Simulation summary

Q: What does PET-OMat-S (machine-learned potential) give for PbSiCSn [R3m]?
A: The average volume per atom is 22.6 Å³/atom.

Task: estimate the SCAN result for AgYSe2 [P3m1].
Answer: average volume per atom 26.2 Å³/atom

Q: What does GW (G0W0 from r2SCAN) give for Bi3SbO2S4 [Cm]?
A: The computed band gap is 1.96 eV.

Q: What does DFT (r2SCAN) give for ScIrCu [Cmcm]?
A: The density ρ is 10.43 g cm⁻³, the average nearest-neighbor distance ⟨dNN⟩ is 2.610 Å, the a-axis length is 4.181 Å, the unit cell dimension b is 9.142 Å, the lattice constant c is 5.012 Å and the ⟨d⟩ from the Sc site to its 15 NNs is 3.028 Å.

Q: What does hybrid DFT (HSE06) give for PtPdBr6 [R-3] (remark: doubtful: a missing or small moment may come from starting with too little spin, or none; without LO-TO splitting)?
A: The ω_max(Γ) is 205 1/cm.

Task: estimate the DFT (PBEsol) result for Cd2Co3B2 [Cmmm] (remark: without LO-TO splitting).
Answer: ω_max(Γ) 834 1/cm

Q: What does DFT (r2SCAN) give for GaAl5SbAs5 [P3m1] (-3% biaxial strain in the (0001) plane)?
A: The average volume per atom is 22.8 Å³/atom.

Q: What does PET-OMAD-S (machine-learned potential) give for NiTiZr2 [P4/mmm]?
A: The incompressibility is 109 GPa.

Q: What does DFT (PBEsol) give for Mg2CuGaSe4 [I-42m]?
A: The Debye temperature from elastic constants is 248.7 K.

Task: estimate the DFT (r2SCAN) result for Al2GaNP2 [P3m1] (+1% biaxial strain in the (0001) plane).
Answer: minimum optical phonon frequency ω_min at the Γ point (imaginary modes negative) 91.06 1/cm

Task: estimate the RS-DDH result for BiMgK [P4/nmm] (at 2 GPa).
Answer: computed band gap 1.34 eV
Measurements on BiMgK (P4/nmm) at ambient pressure find a band gap of 0.02 eV (single crystal, 5.2 K, scanning tunnelling spectroscopy).

Q: What does PET-OMAD-S (machine-learned potential) give for CdPb3Te4 [C2/m]?
A: The incompressibility is 43 GPa.

Q: What does DFT (r2SCAN) give for MgAu2ZnAl [P3m1]?
A: The N(E) within ~0.2 eV of EF is 0.228 states/eV per atom, the ħω_p (directional average) is 6.158 eV, the bare in-plane plasma frequency ωp,ab is 6.294 eV, the Drude ħω_p (c-axis component) is 5.877 eV, the direction-averaged ρλ is 14.40 10⁻¹⁶ Ω m² and the basal-plane ρλ is 13.88 10⁻¹⁶ Ω m².

Q: What does vdW-DF3-opt2 give for NaZnSeH [R-3m] (+1.5% biaxial strain in the (11-20) plane, other dimensions held)?
A: The computed band gap is 1.91 eV.

Q: What does PBEsol+SOC give for Pt8CuMn [P4/m] (remark: not the ground state)?
A: The net magnetization is 0.44 μB per atom.

Task: estimate the DFT (LDA) result for hexagonal InFeO3 [P63/mmc] (at 3 GPa) (remark: not the ground state; doubtful).
Answer: average volume per atom 10.7 Å³/atom
Experimentally, InFeO3 (P63/mmc) at ambient pressure has a volume of 11.67 Å³/atom (296 K, diffraction).

Q: What does hybrid DFT (HSE06) give for Al2CuPSe2 [I-4m2] (remark: doubtful)?
A: The electron effective mass is 0.31 m_e.

Q: What does PBEsol+DMFT give for Cd2RuSc2 [I4/mmm]?
A: The maximum dynamically screened moment of a d shell in the paramagnetic state is 0.060 μ_B, the maximum instantaneous local moment of a d shell is 1.446 μ_B and the mass enhancement m*/m is 1.034.

Q: What does hybrid DFT (HSE06) give for Zn3Mg3S2Se4 [Cm]?
A: The computed band gap is 3.01 eV.

Task: estimate the RS-DDH result for NaLiSe [P42/mmc].
Answer: computed band gap 4.08 eV

Q: What does AM05 give for Mg2AlBiO6 [R3]?
A: The direction-averaged optical dielectric constant is 4.588, the directionally averaged long-wavelength refractive index is 2.142 and the optical anisotropy Δn (ne − no) is 0.041.

Task: estimate the DFT (LDA) result for BiAsSeTe2 [P2/m].
Answer: average volume per atom 28.6 Å³/atom

Q: What does DFT (r2SCAN) give for CaAgKSeS [P-1] (remark: without LO-TO splitting)?
A: The ω_max(Γ) is 340 1/cm.

Task: estimate the r2SCAN+rVV10 result for 3R-MoTe2 (+3% biaxial strain in the (0001) plane).
Answer: εzz (z normal to the (0001) plane) -2.221 %